Calculated properties

Formula  Symmetry  System  Theory  Remark  Valence band maximum below the vacuum level [eV]  observed
Mo₂SSeTe₂  -  ultrathin sheet  PBE  doubtful  5.7  -
tetragonal rutile tin(IV) oxide(100)  -  12.0 Å thick layer  PBE  -  8.0  SnO2 (P42/mnm): ionisation energy 7.9 eV
KCaCO3F  P-6m2  (11-20) surface, 10.3 Å film  vdW-DF2  -  5.9  -
Ba2S3  I41md  (110) surface, 8.3 Å film  PBEsol  -  4.5  -
ordered Sb₂Se₂.₅S₀.₅  -  ultrathin sheet  PBE+D3  -  5.9  -
MgHgZn2O4  P3m1  (11-20) surface, 8.4 Å film  WC  -  5.3  -
LiInS2  R3m  (11-20) surface, 5.6 Å film  HSE06@PBE  -  6.6  -
SSb₆Te₈  C2/m  ultrathin sheet, 1L  PBE+D3(BJ)  -  4.9  -
alpha-cadmium diphosphide(010)  -  8.2 Å thick layer  r²SCAN  -  5.0  -
stannous sulfide  -  ultrathin sheet  revPBE  -  4.6  -
rock salt stannous telluride(001)  Fm3̄m  16.0 Å thick layer  HSEsol  -  4.5  -
Bi2Sb2SeTe2S3  -  sheet  revPBE+D3(BJ)  -  5.3  -
tin(II) oxide  Pmn2₁  ultrathin sheet, layer count 3  r²SCAN+rVV10  -  5.3  SnO (P4/nmm): ionisation energy 4.65 eV (film, p-type, measured in air, photoelectron spectroscopy in air)
Sb₂SnTe₄  R3̄m  ultrathin sheet, layer count 2  LAK  -  4.5  -
3R-MoSSe  R3m  sheet, 2 layers  MS2  doubtful  4.6  -
M'-type yttrium orthotantalate(010)  -  5.5 Å thick layer  PBE  -  7.6  -
ordered Cd₀.₅Zn₀.₅S(112̄0)  P3m1  5.9 Å thick layer  PBEsol  -  6.1  -
Hf2ZrS4Se2  C2/m  sheet, 2 layers  rev-vdW-DF2  -  6.1  -
O₆Si₂SnZn(001)  C2/c  7.7 Å thick layer  PBE0@PBE  -  7.6  -
GaPSZn(112̄0)  R3m  5.7 Å thick layer  PBEsol  -  5.7  -
MoS₅SeW₂  Cm  ultrathin sheet, 1L  PBE+D3(BJ)  doubtful  5.8  -
delafossite CuLaO₂(112̄0)  -  3.9 Å thick layer  r²SCAN  -  4.2  -
stannic sulfide(001)  Fd3̄m  10.3 Å thick layer  PBE  -  6.0  SnS2 (2H polytype, hexagonal layered, P-3m1): ionisation energy 6.44 eV (single crystal, (001) face, 300 K, XPS valence band and secondary electron cut-off)
BiSb₃Sn₂Te₈  Pm  ultrathin sheet, 1L  PBE0@PBE  -  5.2  -
chalcopyrite LiInTe2  I-42d  (110) surface, 9.2 Å film  LDA  -  5.8  -
Al2PAs  R3m  (11-20) surface, 3.9 Å film  r²SCAN  -  6.1  -
ordered Mg₀.₅Zn₀.₅Se(112̄0)  R3m  10.2 Å thick layer  WC  -  5.9  -
Al₃As₂Sb(100)  Imm2  8.3 Å thick layer  PBEsol+D3(BJ)  -  5.1  -
ordered Sc₀.₅Al₀.₅N(112̄0)  R3m  6.6 Å thick layer  r²SCAN  -  4.4  -
ordered MoS₁.₅Se₀.₅  C2/m  ultrathin sheet, 1L  LDA  doubtful  6.1  -
Hf₃Se₅Te  R3  ultrathin sheet, 1L  LDA  -  5.4  -
ordered Mg₀.₈Zn₀.₂S(100)  C2/m  10.6 Å thick layer  PBE  -  4.9  -